DFT results

With r²SCAN, we obtain for MnNi2Zn (Fm-3m) a volume of 12 Å³/atom.

Calculations on MgScIrNi (#216) with r²SCAN yield a volume of 15 Å³/atom.

Calculations on Ti2VMo2 (R-3m) with MACE-MPA-0 (machine-learned potential) yield a volume of 16 Å³/atom.

With GGA-PBEsol, we obtain for KAg2VO4 (#121) a volume of 15 Å³/atom.

With r2SCAN+rVV10, we obtain for CoPSe (cobalt phosphoselenide) (#29) a volume of 14 Å³/atom.

Calculations on CaV2B6 (#71) with MACE-MPA-0 (machine-learned potential) yield a volume of 10 Å³/atom.

With r²SCAN, we obtain for HfZrB4 (#191) a volume of 10 Å³/atom.

With MACE-MPA-0+D3(BJ) (machine-learned potential), we obtain for AgNO3 (silver nitrate) (#18) (remark: doubtful: it relaxed to a cell whose proportions differ from the given one's by over 8%) a volume of 14 Å³/atom. Experiment gives AgNO3 (Pbca) a volume of 12.97 Å³/atom (diffraction).

Calculations on SiGe (#51) with HSE yield a volume of 21 Å³/atom.

With GGA-PBEsol, we obtain for chalcopyrite silver indium telluride a volume of 33 Å³/atom. Experimentally, it has a volume of 33.02 Å³/atom (diffraction).

With r²SCAN, we obtain for SrCa2Zn5Ga4 (#5) a volume of 19 Å³/atom.

With HSE, we obtain for ZrVAg2Ga4 (#99) (remark: doubtful: the cells may be in different spin or electronic states, so their differences needn't come from the stated change) a volume of 17 Å³/atom.

Calculations on Zr2Ge (I4/mcm) with MACE-MPA-0 (machine-learned potential) yield a volume of 20 Å³/atom.

Calculations on CoPt3Ni3 (#160) with PET-OMat-S (machine-learned potential) yield a volume of 13 Å³/atom.

With GGA-PBEsol, we obtain for La2PdCu (#38) a volume of 24 Å³/atom.

With r²SCAN, we obtain for CoNi5Cu10 (#65) a volume of 11 Å³/atom.